DFT results

BN in P63/mmc, started as NiAs type by HSE06@PBE → theoretical minimum vertical band gap 6.497 eV; vs observed: BN (hexagonal (layered), P63/mmc): smallest direct gap 6.42 eV (film, 300 K, photocurrent excitation spectroscopy)
As (arsenic), nanosheet, biaxially strained in plane by -2% by PBE+D3 → electron affinity 3.61 eV
Ge3N4 (germanium nitride) in I-43d by PBE0 → theoretical energy gap 3.68 eV
černýite (copper cadmium tin sulfide), +1.2% isotropic strain within the (001) plane by PBEsol → cell volume per atom 20.9 Å³ per atom
LiAg3Cl4 in C2/m by PW91 → theoretical minimum vertical band gap 1.474 eV
zincblende SiGe in F-43m by PBEsol → cell length a 5.538 Å, density ρ 3.939 g/cm³, mean nearest-neighbor separation 2.398 Å, shortest Si–neighbor distance in the first coordination shell 2.398 Å, longest Si bond length in the first coordination shell 2.398 Å
As1 Cl1 Ni3 Y2 in R3m, lattice fixed to that of Y2Ni3PCl by LDA → N(E) within ~0.2 eV of E_F 0.494 states/eV per atom
GaS (gallium(II) sulfide) in P6_3/mmc, NiAs-type starting geometry by LDA → N(E) within ~0.2 eV of E_F 0.273 states/eV per atom, mean Fermi speed 8.550 10⁵ m/s, E − E(P63mc) 201.0 meV/atom
S3 Se1 Sn1 Ti1 in P3m1 by PET-OMat-S+D3(BJ) (machine-learned potential) → modulus of rigidity (Hill average) 23.83 GPa, E_VRH 59.46 GPa, second-order elastic constant C11 126.3 GPa, second-order elastic constant C12 38.69 GPa, second-order elastic constant C13 14.13 GPa, second-order elastic constant C33 37.21 GPa
Bi1 Li2 Nb1 O6 in R3 by WC (remark: doubtful: it includes the strain energy of another functional's geometry) → enthalpy of formation -1.84 eV per atom
Mo1 Se8 W3 in Pmm2, under uniaxial strain of +3.6% in the [010] direction by GFN1-xTB (tight binding) → cell volume per atom 19.7 Å³ per atom
Ge2 O8 Si1 Zr1 in P3 by HSE06@PBE → theoretical energy gap 5.43 eV